Computed values

| formula | symmetry | case | expt. | theory | computed band gap [eV] |
|---|---|---|---|---|---|
| cubic lead hafnate | Pm-3m | - | PbHfO3 (perovskite, Pbam): band gap 3.4 eV (optical measurement) | HSE06 | 3.5 |
| AlB3N4 | Imm2 | pressure: 1 GPa | - | r2SCAN+rVV10 | 3.5 |
| HfNb3 | P2/m | - | - | PBEsol | 0.0 |
| silicon carbide | P3m1 | - | SiC (4H, P63mc): band gap 3.28 eV (p-type) | TPSS | 0.0 |
| CdZn3S2Se2 | P3m1 | pressure: 8 GPa | - | GLLB-SC | 1.9 |
| SnSi2O6 | C222 | cell parameters taken from GeSi2O6 | - | PBEsol | 3.4 |
| InAlSb2 | Cm | +0.5% biaxial strain parallel to (100) | - | LDA (VWN) | 0.0 |
| In3V3N8 | P-6 | -2.4% biaxial strain parallel to (0001) | - | PBE | 0.1 |
| CsTaS3 | P6_3mc | +1% biaxial strain parallel to (0001) | - | PBEsol | 0.3 |
| Ta2Nb3VN6 | P3m1 | P3m1 chemical order, 10% hetero-pairs | - | BLYP | 0.0 |
| Sr2PbSnO6 | I4/m | - | - | PBE0 | 2.7 |
| Hf3NbSe8 | - | sheet | - | PBEsol | 0.0 |
| Ga2AlPAs2 | Cm | - | - | PBE | 1.4 |
| wurtzite AlP | P63mc | +1.12% shear strain between [11-20] and [0001] | unstrained AlP (F-43m): band gap 2.45 eV (300 K, indirect absorption edge) | HSE06 | 2.7 |
| BaCa2F6 | P-3m1 | +1.6% biaxial strain in the (0001) plane, other dimensions held | - | HSE06@PBE | 8.7 |
| AlB2N3 | Cmcm | - | - | HSE06@PBE | 4.1 |
| ZrCuSiAs | P4/nmm | +1% biaxial strain parallel to (001) | - | r²SCAN | 0.0 |
| MgCdZn2O4 | Amm2 | +2.4% biaxial strain in the (001) plane | - | HSE06@PBE | 2.2 |
| MgZn5O6 | P3m1 | -0.8% biaxial strain parallel to (10-10) | - | PBE | 1.0 |
| spinel CuCr2Se4 | - | - | band gap 0 eV (spinel, metallic, no gap) | HSE03 | 0.0 |
| GeSiO4 | I-4 | cell parameters taken from SnSiO4 | - | PBE | 4.3 |
| orthorhombic ZnGeN2 | Pna21 | - | band gap 3.4 eV (direct) | HSE06@PBE | 3.0 |
| Ba3Al3SiGe2 | R32 | +4.5% biaxial strain parallel to (0001) | - | SCAN | 0.0 |
| TaSbO5 | Cmmm | - | - | r²SCAN | 0.6 |